At the r²SCAN+SOC level, tetragonal NbMoAl6 in P4/mmm, #123 shows an electronic density of states near the Fermi level (within about 0.2 eV) of 0.419 states/eV per atom. According to vdW-DF2, Hf5Te4 in I4/m has an electronic density of states near the Fermi level (within about 0.2 eV) of 0.558 states/eV per atom. According to optB86b-vdW, tetragonal ScNiGa5 in P4/mmm, #123 has an electronic density of states near the Fermi level (within about 0.2 eV) of 0.367 states/eV per atom. According to r²SCAN+D3(BJ), Ti3SSe3Te2 in P3m1 (on the lattice of Zr3SSe3Te2) has an electronic density of states near the Fermi level (within about 0.2 eV) of 0.418 states/eV per atom. According to DFT-PBEsol, monoclinic Cr2Fe5Pd3 in P2/m, #10 (under +1.12% shear between [001] and [010]) (remark: doubtful) has an electronic density of states near the Fermi level (within about 0.2 eV) of 0.993 states/eV per atom, a DOS spin polarization near E_F of -20.24 %, a largest local magnetic moment (spin contribution) of 2.857 μB, an energy relative to the unstrained structure of 0.391 meV/atom and a shear component of the stress tensor of 0.911 GPa. At the DFT-HSE06 level, Cu3AsS4 in P-43m (+3% uniaxial strain along [001], other dimensions held) shows an electronic density of states near the Fermi level (within about 0.2 eV) of 0.111 states/eV per atom. According to rSCAN, L21 TiCo2Sn has an electronic density of states near the Fermi level (within about 0.2 eV) of 0.221 states/eV per atom, a Fermi-surface average of v_F of 4.402 10⁵ m/s, a DOS spin polarization near E_F of 99.50 % and a largest local magnetic moment (spin contribution) of 1.185 μB. In the lab, it shows an ordered moment of 1.03 μB (for Co, Moment per Co). According to PBEsol+SOC, tetragonal PdNi3 in I4/mmm, #139 has an electronic density of states near the Fermi level (within about 0.2 eV) of 1.681 states/eV per atom, a largest local magnetic moment (spin contribution) of 0.721 μB and a highest atom-resolved orbital moment m_L in absolute value of 0.060 μB. According to WC, tetragonal CsO2 (biaxially strained by +2.4% in the (001) plane, cell otherwise fixed) (remark: doubtful: the average over energy may be far from the value at the Fermi level itself, and can even change the other way) has an electronic density of states near the Fermi level (within about 0.2 eV) of 2.319 states/eV per atom. At the r²SCAN-L level, cubic IrAl2 in Fm-3m, #225 (uniaxial strain ε = +2% along [111]) shows an electronic density of states near the Fermi level (within about 0.2 eV) of 0.424 states/eV per atom, a Fermi-surface average of v_F of 8.375 10⁵ m/s, an energy relative to the unstrained structure of 2.322 meV/atom and a longitudinal stress in uniaxial tension (+) or compression (−) of 2.406 GPa. At the DFT-PBEsol level, NiTaNb2W4 in C2/m (-2% biaxial strain in the (001) plane) shows an electronic density of states near the Fermi level (within about 0.2 eV) of 0.769 states/eV per atom, an energy relative to the unstrained structure of 16.36 meV/atom and a mean biaxial stress (tension positive) of -8.502 GPa. At the DFT-PBEsol level, rhombohedral Ba2NiAl in R3m, #160 (at the lattice parameters of Ba2IrAl) shows an electronic density of states near the Fermi level (within about 0.2 eV) of 1.070 states/eV per atom, a Fermi-surface average of v_F of 2.941 10⁵ m/s, an elastic tensor component C11 of 22.50 GPa, an elastic tensor component C12 of 26.28 GPa, an elastic tensor component C13 of 6.51 GPa and an elastic tensor component C33 of 17.46 GPa. At the DFT-PBEsol level, Ti2Cu3Ru in Cmmm shows an electronic density of states near the Fermi level (within about 0.2 eV) of 0.895 states/eV per atom, a shear modulus (VRH average) of 58.55 GPa, a modulus of elasticity (Hill average) of 157.5 GPa, a Poisson's ratio (Hill) of 0.345, an isotropic aggregate V_P of 5.505 km s⁻¹ and an aggregate shear-wave velocity V_S of 2.678 km s⁻¹. At the DFT-PBEsol level, Ta3Sn in Pm-3n shows an electronic density of states near the Fermi level (within about 0.2 eV) of 1.157 states/eV per atom. According to DFT-HSE06, Ca2LiGa3Al4 in P-4m2 has an electronic density of states near the Fermi level (within about 0.2 eV) of 0.180 states/eV per atom, a shear modulus (VRH average) of 41.36 GPa, a modulus of elasticity (Hill average) of 99.72 GPa, an elastic tensor component C11 of 102.9 GPa, an elastic tensor component C12 of 36.25 GPa and an elastic tensor component C13 of 24.05 GPa. At the DFT-PBEsol level, orthorhombic Ni5IrGe3 in Amm2, #38 shows an electronic density of states near the Fermi level (within about 0.2 eV) of 0.395 states/eV per atom. According to DFT-PBEsol, rhombohedral CaNiSi2 in R-3m, #166 has an electronic density of states near the Fermi level (within about 0.2 eV) of 0.299 states/eV per atom, a Fermi-surface average of v_F of 6.860 10⁵ m/s, an energy relative to the Cmcm phase of 20.62 meV/atom, a Poisson's ratio (Hill) of 0.258, an isotropic aggregate V_P of 6.529 km s⁻¹ and an aggregate shear-wave velocity V_S of 3.731 km s⁻¹. At the optB88-vdW level, cubic Y3TlC in Pm-3m, #221 (at the lattice parameters of Sc3TlC) shows an electronic density of states near the Fermi level (within about 0.2 eV) of 0.241 states/eV per atom. According to WC, rhombohedral Zn3As2 in R-3c, #167 has an electronic density of states near the Fermi level (within about 0.2 eV) of 0.050 states/eV per atom. At the r²SCAN+rVV10 level, trigonal RuRh2Al3 in P-3m1, #164 shows an electronic density of states near the Fermi level (within about 0.2 eV) of 0.184 states/eV per atom. According to DFT-PBEsol, orthorhombic Sr2Ni3O5 in Cmmm, #65 has an electronic density of states near the Fermi level (within about 0.2 eV) of 0.654 states/eV per atom, a DOS spin polarization near E_F of -36.98 % and a largest local magnetic moment (spin contribution) of 0.307 μB. According to DFT (LDA), Sc2C in P-3m1 (at 4 GPa) has an electronic density of states near the Fermi level (within about 0.2 eV) of 0.899 states/eV per atom and a Fermi-surface average of v_F of 2.059 10⁵ m/s. According to DFT-r2SCAN, tetragonal Au3BiTe4 in I4/mmm, #139 (remark: doubtful) has an electronic density of states near the Fermi level (within about 0.2 eV) of 0.539 states/eV per atom. According to DFT-r2SCAN, orthorhombic TiRuNi3Al3 in Amm2, #38 (uniaxial strain ε = -0.8% along [100]) has an electronic density of states near the Fermi level (within about 0.2 eV) of 0.608 states/eV per atom, an energy relative to the unstrained structure of 0.717 meV/atom and a longitudinal stress in uniaxial tension (+) or compression (−) of -1.966 GPa. At the DFT (LDA) level, rhombohedral Ga4BN4As in R3m, #160 (under 4 GPa) shows an electronic density of states near the Fermi level (within about 0.2 eV) of 0.127 states/eV per atom. At the DFT-PBEsol level, tetragonal Ti2Cu2GeSiSb2 in P-4m2, #115 shows an electronic density of states near the Fermi level (within about 0.2 eV) of 0.340 states/eV per atom, a shear modulus (VRH average) of 50.99 GPa, a modulus of elasticity (Hill average) of 132.9 GPa, an elastic tensor component C11 of 183.2 GPa, an elastic tensor component C12 of 99.19 GPa and an elastic tensor component C13 of 90.49 GPa. According to DFT-r2SCAN, orthorhombic LaRuC2 in Amm2, #38 has an electronic density of states near the Fermi level (within about 0.2 eV) of 0.388 states/eV per atom, a Fermi-surface average of v_F of 3.956 10⁵ m/s and an energy relative to the Cmcm phase of 16.94 meV/atom. According to DFT (LDA), fcc Co has an electronic density of states near the Fermi level (within about 0.2 eV) of 1.203 states/eV per atom, a Fermi-surface average of v_F of 3.586 10⁵ m/s, a DOS spin polarization near E_F of -61.16 %, a shear modulus (VRH average) of 125.7 GPa, a modulus of elasticity (Hill average) of 324.9 GPa and an elastic tensor component C11 of 357.2 GPa. When Co (Fm-3m) is measured, the Young's modulus is 199.7 GPa (β (fcc), 298 K) and the C11 is 225 GPa (298 K). When Co (P63/mmc) is measured, the shear modulus is 79 GPa. At the WC level, orthorhombic ZrTa4Mo in Amm2, #38 (biaxially strained by +3% in the (010) plane, cell otherwise fixed) shows an electronic density of states near the Fermi level (within about 0.2 eV) of 1.361 states/eV per atom. At the DFT (LDA) level, an atomically thin sheet of FeCl2 (at the lattice parameters of CuCl2) shows an electronic density of states near the Fermi level (within about 0.2 eV) of 1.105 states/eV per atom, a DOS spin polarization near E_F of -99.84 % and a largest local magnetic moment (spin contribution) of 3.445 μB. According to r²SCAN+rVV10, SnHfMoS6 in P3m1 (at 4 GPa) has an electronic density of states near the Fermi level (within about 0.2 eV) of 0.182 states/eV per atom. According to DFT-HSE06, tetragonal Ce2Pt4ZnSn3 in P-4m2, #115 has an electronic density of states near the Fermi level (within about 0.2 eV) of 0.401 states/eV per atom, a DOS spin polarization near E_F of -1.25 % and a largest local magnetic moment (spin contribution) of 0.994 μB.